DFT results

ordered Cd0.5Zn0.5S0.5Se0.5 [P3m1, No. 156], +1% (0001) biaxial strain by GW (G0W0@LDA) → computed E_gap 1.82 eV; vs observed: Cd0.5Zn0.5S0.5Se0.5 (wurtzite, P63mc): band gap 2.45 eV (film, 300 K, optical transmission)